Crystal	Symmetry	System	Functional	Remark	Result	observed
TiSiO₄	P4̄2₁m	neutral Ti antisite on the Si site, cell size N_atoms = 48	r2SCAN0	-	calculated width of the largest electronic gap close to EF 4.385 eV; calculated HOMO-LUMO gap 4.385 eV	-
MgPt₃O₆	Cmmm	Be atom occupying a Mg lattice site, 1 in every 4 substituted	RS-DDH	-	calculated width of the largest electronic gap close to EF 1.011 eV; calculated HOMO-LUMO gap 1.011 eV	-
YTiSi₂O₇	C2	-	HSEsol	doubtful	calculated width of the largest electronic gap close to EF 3.102 eV	-
Ga₆AlBAs₈	Pm	-	DFT-PBEsol	-	calculated width of the largest electronic gap close to EF 0.278 eV; calculated HOMO-LUMO gap 0.278 eV	-
K₂PdS₂	Immm	-	AM05	-	calculated width of the largest electronic gap close to EF 0.949 eV; calculated HOMO-LUMO gap 0.949 eV	-
AlB₂P₂As	P2₁	-	DFT (LDA)	-	calculated width of the largest electronic gap close to EF 0.236 eV; calculated HOMO-LUMO gap 0.236 eV	-
ordered K₀.₅Li₀.₅Br	Cmcm	neutral Br monovacancy (4-fold site), cell size N_atoms = 32	DFT-HSE06	doubtful: a hybrid seldom loses a moment, so this one has probably kept a false state from its start	calculated width of the largest electronic gap close to EF 4.340 eV; calculated HOMO-LUMO gap 0.000 eV; net spin magnetization integrated over the cell 0.000 μ_B; largest on-site spin moment 0.000 μ_B	-
K2Cu3Se4O12	P-1	P substituting for O (site 5 of 6), 1 in 24	HISS	doubtful	calculated width of the largest electronic gap close to EF 2.419 eV	-
scheelite-type BaMoO₄	I4₁/a	-	GW (G0W0@r2SCAN)	-	calculated width of the largest electronic gap close to EF 6.630 eV; calculated HOMO-LUMO gap 6.630 eV	optical gap = 4.5 eV (scheelite, powder, ball-milled 5 h at 500 rpm, crystallite size 24 nm, UV-Vis absorption)
CsGdZnTe3	Cmcm	I substituting for Te (4-fold site), 1 in 18	DFT-HSE06	-	calculated width of the largest electronic gap close to EF 1.748 eV; net spin magnetization integrated over the cell 43 μ_B; largest on-site spin moment 6.922 μ_B	undoped CsGdZnTe3 (orthorhombic, Cmcm): band gap = 2.12 eV (approximate)
WMo3STe7	Cm	neutral Te vacancy (site 3 of 7), 24-atom cell	DFT-HSE06	-	calculated width of the largest electronic gap close to EF 0.323 eV; calculated HOMO-LUMO gap 0.323 eV	-
Li2O	Pnma	Si substituting for Li (4-fold site), 1 in 32	SCAN+rVV10	-	calculated width of the largest electronic gap close to EF 1.781 eV; calculated HOMO-LUMO gap 1.331 eV	undoped Li2O (Fm-3m): band gap = 8.0 eV (single crystal)
Ba6SSe5	C2/m	Sb substituting for Se (site 2 of 3), 1 in 20	HISS	doubtful	calculated width of the largest electronic gap close to EF 1.221 eV	-
La₃YO₆	P6̄m2	-	DFT-HSE06	-	calculated width of the largest electronic gap close to EF 2.874 eV; calculated HOMO-LUMO gap 2.874 eV	-
Pb₅SnS₅Se	P3m1	Ag atom occupying a Sn lattice site, 1 in every 4 substituted	DFT-HSE06	-	calculated width of the largest electronic gap close to EF 0.448 eV; calculated HOMO-LUMO gap 0.000 eV	-
MgScInS₄	Imma	Te atom occupying a S lattice site (next to 1 In, 1 Mg and 2 Sc), 1 in every 16 substituted	DD-RSH-CAM	-	calculated width of the largest electronic gap close to EF 1.640 eV; calculated HOMO-LUMO gap 1.640 eV	-
Ga₂AlSb₃	Pmm2	Mg atom occupying a Ga lattice site (site 2 of 3), 25% Mg substitution	DFT-HSE06	-	calculated width of the largest electronic gap close to EF 0.251 eV; calculated HOMO-LUMO gap 0.000 eV	-
wurtz-kesterite Li₂ZnSnS₄	-	Au atom occupying a Zn lattice site, 12.5% Au substitution	B1WC	-	calculated width of the largest electronic gap close to EF 1.786 eV; calculated HOMO-LUMO gap 1.181 eV; net spin magnetization integrated over the cell 1 μ_B; largest on-site spin moment 0.284 μ_B	undoped Li2ZnSnS4 (Pc): band gap = 2.87 eV (powder, diffuse reflectance)
tetradymite-type Bi₂Te₂Se	R3̄m	-	HSE06+D3(BJ)	-	calculated width of the largest electronic gap close to EF 0.494 eV; calculated HOMO-LUMO gap 0.494 eV	band gap = 0.3 eV (kawazulite, rhombohedral tetradymite-type, single crystal, 295 K, infrared reflectance with Kramers-Kronig analysis)
MgCd₂Cl₆	-	nanosheet	HSEsol	-	calculated width of the largest electronic gap close to EF 5.479 eV; calculated HOMO-LUMO gap 5.479 eV	-
tetradymite-type Bi₂Se₂Te	-	-	optB88-vdW	-	calculated width of the largest electronic gap close to EF 0.759 eV; calculated HOMO-LUMO gap 0.759 eV	Bi2Se2Te (alloy, R-3m): band gap = 0.25 eV (ARPES at 10-80 K)
CrBO₄	I4̄	neutral B interstitial, cell size N_atoms = 30	N12	-	calculated width of the largest electronic gap close to EF 0.331 eV; calculated HOMO-LUMO gap 0.111 eV	-
ordered ZnS₀.₆Te₀.₄	R3m	Bi atom occupying a S lattice site (site 3 of 3), 1 in every 12 substituted	PBEsol0	doubtful: the run may have ended in a false, metastable or unconverged electronic or spin state	calculated width of the largest electronic gap close to EF 1.219 eV; calculated HOMO-LUMO gap 0.000 eV; net spin magnetization integrated over the cell 0.000 μ_B; largest on-site spin moment 0.048 μ_B	-
ordered Sn₁.₅Ge₀.₅SiN₄	R3m	-	DFT-r2SCAN	-	calculated width of the largest electronic gap close to EF 1.595 eV; calculated HOMO-LUMO gap 1.595 eV	-
PtPd₂Te₃Se₃	-	neutral Pd antisite on the Te site in a sheet, cell size N_atoms = 36	GAM	-	calculated width of the largest electronic gap close to EF 0.554 eV; calculated HOMO-LUMO gap 0.554 eV	-
LiNbO₂	P6₃/mmc	Sn atom occupying a Nb lattice site, 1 in every 8 substituted	r2SCAN+rVV10	doubtful: the moment doesn't fit the electron count, so bands are partly filled on this k-mesh	calculated width of the largest electronic gap close to EF 1.182 eV; calculated HOMO-LUMO gap 0.000 eV	-
α-Mg₂C₃	-	Bi atom occupying a Mg lattice site, 1 in every 16 substituted	r2SCAN+D3(BJ)	-	calculated width of the largest electronic gap close to EF 1.020 eV; calculated HOMO-LUMO gap 0.000 eV	-
Ca₄N₂Se	Cmcm	-	DFT-HSE06	-	calculated width of the largest electronic gap close to EF 1.743 eV; calculated HOMO-LUMO gap 1.743 eV	-
K₂TiO₃	Cmcm	Sr atom occupying a K lattice site, 1 in every 12 substituted	r2SCAN+D3(BJ)-ATM	-	calculated width of the largest electronic gap close to EF 3.618 eV; calculated HOMO-LUMO gap 0.481 eV	-
monoclinic HfMo₂O₈	C2/c	S atom occupying an O lattice site (3-fold site), 1 in every 32 substituted	DFT-HSE06	-	calculated width of the largest electronic gap close to EF 2.863 eV; calculated HOMO-LUMO gap 2.863 eV	-
Rb2SiAs2	Ibam	neutral Si vacancy, 30-atom cell	DFT-r2SCAN	-	calculated width of the largest electronic gap close to EF 0.564 eV; calculated HOMO-LUMO gap 0.564 eV	-
LaTaO4	Cmc21	-	DFT-HSE06	-	calculated width of the largest electronic gap close to EF 4.968 eV; calculated HOMO-LUMO gap 4.968 eV	-